Zn2MoO4(SeO3) (P21, #4)
functional: DFT-HSE06
average volume per atom: 14.4 Å3/atom
measured: volume 13.87 Å³/atom (293 K, diffraction)

spinel FeCr2S4 (Fd-3m)
functional: vdW-DF3-opt2
net magnetic moment μ: 0.29 μB per atom
measured: saturation moment per atom 0.214 μB (spinel)